DFT results

Calculations on ordered In2.5Ga0.5AsBi2 in C2, No. 5 with LDA yield a formation energy per atom of -0.04 eV per atom.

Calculations on CsGaHN in P3m1, No. 156 with PBEsol (remark: without LO-TO splitting) yield a highest phonon wavenumber at q = 0 (without LO–TO splitting) of 1595 cm^-1.

With PBEsol, we obtain for CsRbS2 in Imm2 a formation energy per atom of -0.97 eV per atom.

With r2SCAN, we obtain for NbNiSn in F-43m, No. 216 (at a pressure of 1.5 GPa) (remark: without LO-TO splitting) a highest phonon wavenumber at q = 0 (without LO–TO splitting) of 223 cm^-1.

Calculations on LuBrI2 in P21/m (on the lattice of LaBrI2) with HSE06 yield a calculated band gap of 2.88 eV.

Calculations on Pt2CuZn in Cmmm with LDA yield an atomic volume of 13.3 A^3/atom.

With HSE06, we obtain for AuHf in P4/nmm, No. 129 (fixed TaAu cell) (remark: doubtful) an average electron speed at the Fermi level of 3.415 10⁵ m/s.

With PET-MAD-S 1.6 (machine-learned potential), we obtain for BaSr3Co2Pd2N2 in Fmmm (+1% biaxial strain in the (010) plane, other dimensions held) (remark: without LO-TO splitting) a highest phonon wavenumber at q = 0 (without LO–TO splitting) of 800 cm^-1.

Calculations on Tl4SbAsBi2 in I-4 with PBEsol yield a formation energy per atom of 0.21 eV per atom.

With PBEsol, we obtain for HgPbCl6 in R-3 a lowest zone-centre optic mode frequency (negative when imaginary) of 39.24 cm^-1.

With r2SCAN, we obtain for EuFMnSb in Pmmn, No. 59 (at a pressure of 3 GPa) an atomic volume of 20.3 A^3/atom. Experimentally, EuFMnSb (P4/nmm) at ambient pressure has a volume of 21.93 Å³/atom (293 K, diffraction).

With r2SCAN, we obtain for OSn4 in Pm-3m, No. 221 a mass per unit volume of 7.007 g/cm^3, an avg. NN distance r_NN of 2.643 Å, a lattice parameter a of 4.881 Å and an average distance from the Sn site to its first coordination shell of 3.115 Å.